Simulation summary

We ran LDA on TiTaNbN3 (C2) and found that its volume is 10.0 Å³ per atom. We ran PET-OMAD-S (machine-learned potential) on the hafnium aluminum carbide Hf3Al3C5 (P63/mmc) and found that its volume is 11.7 Å³ per atom. When Ga2PAs (P3m1) (+1.5% isotropic strain within the (0001) plane) is calculated with PBEsol, the volume is 21.8 Å³ per atom. When BaNi2Ge2 (I4/mmm) is calculated with PBEsol, the volume is 19.6 Å³ per atom. We ran PBE+D3(BJ) on SnGeCO (P3m1) (remark: doubtful) and found that its volume is 14.8 Å³ per atom. We ran r2SCAN on cubic argentous oxide and found that its volume is 17.9 Å³ per atom. When it is measured, the volume is 17.50 Å³/atom (diffraction). When Ag2CuAl intermetallic (C2/c) is calculated with EAM (force field), the volume is 15.8 Å³ per atom. When Sb4S3Se3 (P21/m) (-1% isotropic strain within the (001) plane) is calculated with PET-MAD-S 1.6+D3(BJ) (machine-learned potential), the volume is 25.9 Å³ per atom. When CsO3Cl (R3m) (+1.5% biaxial strain in the (11-20) plane) is calculated with PET-OMat-S (machine-learned potential), the volume is 21.9 Å³ per atom. Experimentally, unstrained CsO3Cl (R3m) has a volume of 19.67 Å³/atom (298 K, diffraction). When InCu7O4 (P2/m) is calculated with PBE, the volume is 14.7 Å³ per atom. We ran PET-MAD-S 1.6 (machine-learned potential) on AgAl4 (P-6m2) (-2% biaxial strain in the (11-20) plane) and found that its volume is 16.0 Å³ per atom. When B2 FeCo (Pm-3m) is calculated with PBE, the volume is 11.5 Å³ per atom. In experiments on FeCo (Pm-3m), the volume is 11.66 Å³/atom (diffraction). When the barium molybdenum sulfide BaMoS4 (I41/a) (-2% uniaxial strain parallel to [001]) is calculated with r2SCAN, the volume is 28.4 Å³ per atom. When the tin germanide SnGe (R3m) (+1.6% isotropic strain within the (0001) plane) is calculated with MACE-MPA-0 (machine-learned potential), the volume is 29.8 Å³ per atom. We ran LDA on the scandium indium carbide ScIn3C3 (P-6m2) and found that its volume is 17.0 Å³ per atom. When Sr3MgNb2O9 (P-3m1) is calculated with PBE, the volume is 13.2 Å³ per atom. We ran PBE on L12 Pd3Sn (Pm-3m) (+1% uniaxial strain parallel to [111]) and found that its volume is 16.9 Å³ per atom. Experimentally, unstrained Pd3Sn (Pm-3m) has a volume of 15.61 Å³/atom (diffraction). When K2CdSe2O6 (R-3m) is calculated with LDA, the volume is 15.3 Å³ per atom. Experiment gives it a volume of 16.14 Å³/atom (298 K, diffraction). When the rubidium nitride RbN2 (I4/mmm) is calculated with r2SCAN, the volume is 21.4 Å³ per atom. We ran Stillinger-Weber (force field) on hexagonal cadmium telluride (at 1.5 gigapascals) and found that its volume is 32.9 Å³ per atom. In the lab, CdTe (F-43m) at ambient pressure shows a volume of 34.01 Å³/atom (diffraction). We ran PET-OMat-S (machine-learned potential) on MnPd (C2/m) (at 6 GPa) (remark: doubtful: it relaxed to a cell whose proportions differ from the given one's by over 8%) and found that its volume is 14.4 Å³ per atom. As measured, MnPd (P4/mmm) at ambient pressure has a volume of 14.84 Å³/atom (diffraction). We ran PBE on In2PN (P3m1) (at 2 GPa) and found that its volume is 20.4 Å³ per atom. When Sc3InN4 (C2/m) is calculated with PBEsol, the volume is 11.5 Å³ per atom. When Sb2S3 (antimony(III) sulfide) (C2/m) (+1.5% isotropic strain within the (001) plane) is calculated with PBE+D3(BJ), the volume is 24.2 Å³ per atom. As measured, unstrained Sb2S3 (Pnma) has a volume of 24.33 Å³/atom (225 K, diffraction).